DFT results

| Compound | Symmetry | System | Functional | Remark | Result | expt. |
|---|---|---|---|---|---|---|
| HgGa₂S₂ | Pnnm | - | r²SCAN+rVV10 | - | atomic volume 22.2 Å³/atom | - |
| Tl₃SrBiTe₄ | Cm | (010) slab | r²SCAN+rVV10 | - | specific surface energy 0.42 J/m2 | - |
| copper selenate | Pnma | - | HSE06 hybrid DFT | - | average altermagnetic spin splitting (HSE06) 0.020 eV | - |
| Nb₂MnBe₂Al | Cmcm | - | r2SCAN meta-GGA | - | maximum local moment m_max 3.24 μB; magnetisation μ_0M 0.00 T; Fermi-level spin polarization magnitude 0.00 %; energy gain of the FM state over the most stable alternative spin configuration -90.5 meV per magnetic atom | - |
| Mo₃Mn | Fm3̄m | - | r2SCAN meta-GGA | - | maximum local moment m_max 3.04 μB; magnetisation μ_0M 0.35 T; Fermi-level spin polarization magnitude 38 %; energy gain of the FM state over the most stable alternative spin configuration 77 meV per magnetic atom | - |
| LaThMo₂O₇ | Imma | - | r²SCAN+U | - | maximum local moment m_max 1.79 μB; magnetisation μ_0M 0.39 T; energy gain of the FM state over the most stable alternative spin configuration 6 meV per magnetic atom | - |
| Zr₃MoN₅ | P2₁/m | - | HSE06 hybrid DFT | - | total magnetic moment per atom 0.00 μ_B/atom | - |
| InTi₄N₃ | R3̄m | - | r2SCAN meta-GGA | - | modulus of elasticity in shear 125 GPa; Young's modulus 311 GPa | - |
| GdNi2O4 | Fd-3m | (331) surface | r2SCAN meta-GGA | - | specific surface energy 1.12 J/m2 | - |
| MnCu₄C₂S₂ | P1̄ | - | r²SCAN+rVV10 | - | crystallographic density D_x 5.14 g cm⁻³; signed distance to the hull of all other phases (positive above) 82 meV/atom; atomisation energy per atom 4.86 eV per atom; DOS at the Fermi level 0.11 per eV per atom | - |
| LaFe3O6 | C2 | - | HSE06 hybrid DFT | - | calculated E_g (direct) 3.15 eV | - |
| InGaGeTe | Pmma | start: HSE06 | G0W0 from HSE06 with spin-orbit coupling | - | G0W0 class margin 0.53 eV; E_inv (G0W0, negative for inverted bands) -0.53 eV; lasting inversion energy E_inv at the G_0W_0 level -0.53 eV | - |
| La₂ZnNiS₆ | Pmc2₁ | - | r²SCAN+rVV10 | - | atomic volume 19.4 Å³/atom | - |
| Pb₃Se₄ | Pm3̄m | - | r²SCAN+rVV10 | - | atomic volume 29.5 Å³/atom | - |
| ScCr2As3 | R3m | - | r²SCAN+rVV10 | - | atomic volume 17.8 Å³/atom | - |
| Re(NH₃)₂O(OH)₂·2H₂O | C2/m | - | r²SCAN+rVV10 | - | modulus of elasticity in shear 16 GPa; Young's modulus 43 GPa | - |
| Cs₂ZnSi | Cmcm | - | HSE06 hybrid DFT | - | calculated bandgap 1.03 eV | - |
| rutile-type zirconia | - | - | r²SCAN+rVV10 | - | atomic volume 12.8 Å³/atom | ZrO2 (P21/c): volume = 11.73 Å³/atom (298 K, diffraction) |
| Ni₁₂Al₁₁Si | P4/mmm | - | r2SCAN meta-GGA | - | calculated bandgap 0.00 eV | - |
| MgBe8C3N2 | I-4m2 | (107) surface | r2SCAN meta-GGA | may be polar | specific surface energy 1.81 J/m2 | - |
| NiFe₂SiO₆ | C2/m | - | r²SCAN+U | - | total magnetic moment per atom 0.00 μ_B/atom | - |
| CaCo₄N₄ | I4/m | double counting: fixed, bands: r2scan, kelvin: 600 | r²SCAN+DMFT at 600 K with a fixed double counting | - | percentage of magnetic-ion-derived states at the poorer edge of the DMFT gap E_g, reported as 0 if E_g is zero or set by a wide band 0.00 % | - |
| Zn3Fe2SiS8 | Pc | - | r2SCAN meta-GGA | - | bulk modulus B_0 42 GPa | - |
| Fe₄Ni₂Pt | Cmmm | - | r2SCAN meta-GGA | - | maximum local moment m_max 3.13 μB; magnetisation μ_0M 1.85 T; Fermi-level spin polarization magnitude 60 %; energy gain of the FM state over the most stable alternative spin configuration 59 meV per magnetic atom | - |